First-principles data

1. Hg2Cd2S3Se (space group P3m1): evGW@r²SCAN computed band gap 0.8 eV
2. SrLaPSe (space group R3m): HSE06 computed band gap 1.6 eV
3. CsAgCdO2 (space group C2/m), using the CsNaCdO2 cell parameters: r2SCAN computed band gap 0.6 eV
4. Ba2SrCd2 (space group P-3m1): HISS+SOC computed band gap 0.0 eV
5. Zr4GeC2P (space group P-6m2): r2SCAN computed band gap 0.0 eV
6. YbWO4 (space group Cmmm): PBEsol+SOC (remark: 4f levels left out) computed band gap 1.1 eV
7. CdV2O6 (space group Amm2), using the ZnV2O6 cell parameters: HSE06 computed band gap 3.4 eV
8. SbPTeSe2 (space group Cm): HSE06+D3(BJ) computed band gap 0.3 eV
9. Zr2FeGe (space group P21/m): HSEsol (remark: doubtful: it relaxed to a cell whose proportions differ from the given one's by over 8%) computed band gap 0.0 eV
10. B2NP (space group I-42d), +1% axial strain in the [100] direction: PBEsol computed band gap 2.1 eV
11. HfTaIn4 (space group P4/mmm), biaxially strained by +1% in the (001) plane: PBEsol computed band gap 0.0 eV
12. MAX-phase Ti2AlN, [0001]–[11-20] shear strain: +1.12%: optB88-vdW computed band gap 0.0 eV; vs measured: unstrained Ti2AlN (MAX phase, P63/mmc): band gap = 0 eV (a metal, no gap)
13. ordered ReSTe0.75Se0.25 (space group R3m): HSE06 computed band gap 0.5 eV
14. ordered Hf0.5Ti0.5Nb3 (space group Cmmm): HSE06 computed band gap 0.0 eV
15. Ni2AgZn (space group P4/mmm): HSE06 computed band gap 0.0 eV
16. GaAl3N4 (space group C2/m), -1.5% biaxial strain in the (001) plane: PBEsol+D3(BJ) computed band gap 3.0 eV; vs measured: Al0.75Ga0.25N (alloy, wurtzite, P63mc): band gap = 5.25 eV (film, 300 K, deep-UV photoluminescence)
17. Na2Ga2Se3Te (space group C2), on the lattice of Ag2Ga2Se3Te: r2SCAN computed band gap 2.6 eV
18. Sc2O2Se (space group P-3m1): PBEsol+SOC computed band gap 0.8 eV
19. CaWO4 (space group I41/a), +2% uniaxial strain along [001], other dimensions held: HSE06 computed band gap 5.8 eV
20. BaBi2S2O4 (space group C2): HISS computed band gap 2.4 eV
21. YSc2AlN4 (space group R3m): HSE06 computed band gap 1.2 eV
22. Sr2Fe2OS2Br2 (space group I4/mmm): HSE12 (remark: doubtful) computed band gap 1.1 eV
23. LiBeP (space group P63/mmc): HSE06 computed band gap 0.0 eV
24. LaPdZn2Si (space group I4mm): HSE06 computed band gap 0.0 eV
25. Sn2OFBr (space group Cmme), [010]–[001] shear strain: +5.4%: HSE06 computed band gap 2.5 eV
26. Pd4InGa3Sn4 (space group P-43m): PBEsol computed band gap 0.0 eV
27. HgBr2 (space group P3m1), on the lattice of CdBr2: HSE06 computed band gap 2.4 eV; vs measured: unstrained HgBr2 (Cmc21): band gap = 3.3 eV
28. BeZn4SeTe4 (space group Imm2): DD-r²SCANH+SOC computed band gap 2.5 eV
29. SrSiO3 (space group Pm-3m), pressure: 15 GPa: HSE06 computed band gap 5.7 eV
30. Mg3Sc3Cu2 (space group P-62m): r2SCAN computed band gap 0.0 eV
31. SrTa2S5O (space group Cm), +2% axial strain in the [001] direction: HSE06 computed band gap 2.1 eV
32. BaCaCuIn (space group R3m): HSE06 computed band gap 0.0 eV